First-principles data

| compound | space group | system | functional | remark | result | measured |
|---|---|---|---|---|---|---|
| SnRbCsFI5 | Imm2 | - | PET-MAD-S 1.6 (machine-learned potential) | without LO-TO splitting | highest Γ-point phonon frequency 509 cm⁻¹ | - |
| Al6AgAuLa2 | P4mm | - | GGA-PBE | doubtful: it includes the strain energy of another functional's geometry | formation enthalpy -0.56 eV/atom | - |
| PbSn3Se2Te2 | I4/mmm | +3% biaxial strain in the (001) plane | optB88-vdW | - | volume 33.6 Å^3/atom | - |
| A-type neodymium oxide | - | - | GGA-PBEsol | - | length of lattice vector a 3.754 Å; c-axis lattice parameter 5.958 Å; volumetric mass density 7.682 g/cm³; mean nearest-neighbor separation 2.335 Å | a = 3.84, c = 6.01 Å (La2O3 type (D5_2), high-temperature form), density = 7.24 g/cm³ |
| indium oxide | P3121 | - | GGA-PBEsol | doubtful: the gap is so narrow that the bands may be inverted | hole effective mass (harmonic mean over directions) 1.968 m0 | - |
| NbZrSe4 | P-3m1 | - | PBE+D3(BJ) | - | formation enthalpy -1.05 eV/atom | - |
| Cs2Co3SnF12 | R-3m | - | r²SCAN | - | highest spin moment of any atom 2.750 Bohr magnetons | - |
| NiRuSi2 | P4/mmm | - | r²SCAN | - | theoretical electronic band gap 0.00 eV | - |
| GaInN2 | Cm | -4.5% uniaxial strain along [001], other dimensions held | r2SCAN+D3(BJ) | - | electron effective mass m* 0.11 m0 | - |
| MnHfZr | Imma | - | GGA-PBEsol | - | mean density of states in a window of roughly ±0.2 eV centred on EF 0.947 states/eV per atom | - |
| WMo2VS8 | Pmm2 | +4.5% biaxial strain in the (001) plane, other dimensions held | PBE+D3(BJ) | - | theoretical electronic band gap 0.00 eV | - |
| NaRuO2 | R-3m | -4.5% uniaxial strain along [0001], other dimensions held | PET-OMat-S+D3(BJ) (machine-learned potential) | - | lowest zone-centre optic mode frequency (negative when imaginary) 216.4 cm⁻¹ | - |
| PtPd2Cs2S4 | Fmmm | - | GGA-PBE | - | electron effective mass m* 1.39 m0 | - |
| SnSi2O6 | C2 | on the lattice of Si2GeO6 | GGA-PBE | - | electron effective mass m* 0.56 m0 | - |
| Ni2GeSi | Pmn21 | +2% biaxial strain in the (010) plane | vdW-DF-C09 | - | volume 13.0 Å^3/atom | - |
| Li3P | Fm-3m | - | GGA-PBEsol | - | volume 13.1 Å^3/atom | Li3P (P63/mmc): volume = 14.63 Å³/atom (167 K, diffraction) |